1. Cu2CdSnSe4 in C2: rev-vdW-DF2 volume 20.7 Å³/atom; vs measured: Cu2CdSnSe4 (I-42m): volume = 24.26 Å³/atom (diffraction)